{"formula": "SSe2TeZn4", "sg": "Pmm2, orthorhombic", "xc": "WC", "calculated direct band gap [eV]": 0.870}
{"formula": "HfPtTe6Zr", "sg": "Cm, monoclinic", "xc": "r2SCAN+rVV10", "calculated direct band gap [eV]": 0.262}
{"formula": "HfO8SiTi2", "sg": "Imm2, orthorhombic", "xc": "HSE", "calculated direct band gap [eV]": 3.418}
{"formula": "Ag2CdGeSeTe3", "sg": "Cm, monoclinic", "xc": "Hartree-Fock", "calculated direct band gap [eV]": 6.172}
{"formula": "MgS", "sg": "P42/mnm, tetragonal", "case": "-2% (110) biaxial strain", "xc": "DSH", "calculated direct band gap [eV]": 5.584}
{"formula": "BiCdPSi", "sg": "I212121, orthorhombic", "case": "-1.2% uniaxial deformation along [010]", "xc": "CAM-B3LYP", "calculated direct band gap [eV]": 2.701, "ΔE vs. the undeformed cell [meV per atom]": 0.806, "tension-positive uniaxial stress [GPa]": -0.782}
{"formula": "wurtzite GaN", "case": "+4.5% shear, axes [1-100] and [11-20]", "expt.": "unstrained GaN (P63mc): band gap = 3.39 eV (bulk)", "xc": "LAK", "calculated direct band gap [eV]": 2.376}
{"formula": "Al3As2B2P3", "sg": "R3m, rhombohedral", "case": "+0.75% (0001) biaxial strain", "xc": "HSE", "calculated direct band gap [eV]": 1.314, "ΔE vs. the undeformed cell [meV per atom]": 1.290, "half-trace of the in-plane stress tensor (compression negative) [GPa]": 1.538}
{"formula": "SrTe", "sg": "Pm-3m", "case": "on the lattice of BaTe", "expt.": "unstrained SrTe (Fm-3m): smallest direct gap = 3.6 eV (optical spectroscopy)", "xc": "evGW@r2SCAN", "calculated direct band gap [eV]": 2.011}
{"formula": "ordered Ge0.2Si0.8", "sg": "I-4m2, tetragonal", "xc": "HISS", "calculated direct band gap [eV]": 1.315}
{"formula": "ordered Sn0.5Si0.5O2", "sg": "Cmmm, orthorhombic", "case": "external pressure of 10 GPa", "xc": "evGW@r2SCAN", "calculated direct band gap [eV]": 5.967}
{"formula": "CdO2", "sg": "Pa-3, cubic", "case": "constrained to the MgO2 lattice", "xc": "GGA-PBEsol", "calculated direct band gap [eV]": 1.919}
{"formula": "BiSb3Se4Te2", "sg": "Cm", "xc": "r2SCAN+rVV10", "calculated direct band gap [eV]": 0.491}
{"formula": "Al8P5Sb3", "sg": "Pm", "case": "+0.75% biaxial strain in the (010) plane", "xc": "HSE", "calculated direct band gap [eV]": 1.099, "ΔE vs. the undeformed cell [meV per atom]": 1.265, "half-trace of the in-plane stress tensor (compression negative) [GPa]": 1.148}
{"formula": "Al2GaSb3", "sg": "C2221, orthorhombic", "xc": "GW (G0W0 from r2SCAN)", "calculated direct band gap [eV]": 1.615}
{"formula": "AsCa5P7", "sg": "Cm, monoclinic", "xc": "r²SCAN", "calculated direct band gap [eV]": 1.398}